Y2CuO4 (Cmce, no. 64), (110)-oriented surface, thickness t = 9.8 Å / r2SCAN / calculated E_g^dir: 0.654 eV
tetragonal BiOBr (P4/nmm) / GW (G₀W₀@r²SCAN) / calculated E_g^dir: 3.888 eV; vs observed: smallest direct gap = 3.0 eV (293 K, optical absorption)
BiGaO3 (Pcca, no. 54), (001)-oriented surface, thickness t = 5.0 Å / HISS / calculated E_g^dir: 4.262 eV
ordered In0.6Al0.4P0.6As0.4 (Imm2, no. 44) / HSE06 / calculated E_g^dir: 1.649 eV
Pb7S5Se2 (P-1), (110) surface, 8.2 Å film / WC / calculated E_g^dir: 1.180 eV
CsLiSnCl6 (P312) / sX-LDA / calculated E_g^dir: 4.152 eV
Ga3NP2 (Imm2), (010) surface, 10.9 Å film / HSE06 / calculated E_g^dir: 1.163 eV
RbNaCdO2, (001) surface slab, thickness t ≈ 7 Å (ordered-cell indices), Cs substitution at the outermost Rb sites / HSE06 / calculated E_g^dir: 2.617 eV
SnPt3S4Se4 (Cm, no. 8) / optB88-vdW / calculated E_g^dir: 0.494 eV
cesium bromide (P6_3/mmc, no. 194) / WC / calculated E_g^dir: 4.083 eV; vs observed: CsBr (Pm-3m): band gap = 7.3 eV
Sc2BiSe (R3m, no. 160), (11-20)-oriented surface, thickness t = 7.8 Å / HSE06 / calculated E_g^dir: 0.432 eV
FrSeO2F (P21/m), (010) surface, 9.9 Å film / HSE06 / calculated E_g^dir: 5.029 eV
YScCSe (P63mc), (11-20) surface, 9.0 Å film / HSE06 / calculated E_g^dir: 1.037 eV
LuInI6 (C2), sheet, 2 layers / PBEsol+D3 / calculated E_g^dir: 1.583 eV
BaCuBSe3 (C2/m, no. 12), (001)-oriented surface, thickness t = 7.1 Å / HISS+SOC / calculated E_g^dir: 2.359 eV
HgTl4S2 (P-1, no. 2), (100)-oriented surface, thickness t = 11.6 Å / r2SCAN / calculated E_g^dir: 1.560 eV
AgCuIn2Se4 (I-42m), (100) surface, 8.9 Å film / r2SCAN / calculated E_g^dir: 0.569 eV; vs observed: AgCuIn2Se4 (alloy, I-42d): band gap = 1.09 eV (film, 300 K, optical transmission)
MgSn2As2, (11-20) surface slab, thickness t ≈ 8 Å (ordered-cell indices), Zn substitution at the outermost Sn sites / r2SCAN / calculated E_g^dir: 0.748 eV
FrGaP (Immm) / HSE06 (remark: doubtful) / calculated E_g^dir: 1.195 eV
InAl3N2As2 (P3m1), (11-20) surface, 9.1 Å film / HSE06 / calculated E_g^dir: 0.848 eV
ordered Na0.8Li0.2I (Immm, no. 71), (100)-oriented surface, thickness t = 8.9 Å / r²SCAN+D4 / calculated E_g^dir: 4.058 eV
NaAgC2 (P4/mmm, no. 123), (110)-oriented surface, thickness t = 7.9 Å / PBEsol / calculated E_g^dir: 1.913 eV
Sn3S4Se2 (R3, no. 146), freestanding sheet, 1 ML / rVV10 / calculated E_g^dir: 1.342 eV
Cs2YbCl4 (I4/mmm, no. 139), (100)-oriented surface, thickness t = 10.6 Å / HSE06 (remark: doubtful) / calculated E_g^dir: 2.651 eV
CsYbI3 (Pnma, no. 62), (001)-oriented surface, thickness t = 8.3 Å / HSEsol (remark: 4f levels left out) / calculated E_g^dir: 4.717 eV
RbK2H2F (I4/mmm, no. 139), (110)-oriented surface, thickness t = 5.6 Å / r2SCAN / calculated E_g^dir: 3.461 eV
SrPtO3 (R-3, no. 148), (11-20)-oriented surface, thickness t = 11.1 Å / HSE06 / calculated E_g^dir: 2.251 eV
barium stannate (R-3, no. 148), (11-20)-oriented surface, thickness t = 5.7 Å / HSE12 / calculated E_g^dir: 4.574 eV; vs observed: bulk BaSnO3 (cubic perovskite, Pm-3m): smallest direct gap = 3.5 eV (approximate)
YInSe3 (R3c, no. 161) / HSE06 / calculated E_g^dir: 1.938 eV
Ga2Al3Sb5 (I-4m2), (100) surface, 4.3 Å film / HSE06 / calculated E_g^dir: 1.830 eV
WMo3Se4Te4 (Cm), sheet, 1 layer / HSE06+D3 / calculated E_g^dir: 1.862 eV
RhAsTe (P213), (001) surface, 15.4 Å film / LDA (remark: doubtful: the gap is so narrow that the bands may be crossed or inverted) / calculated E_g^dir: 0.247 eV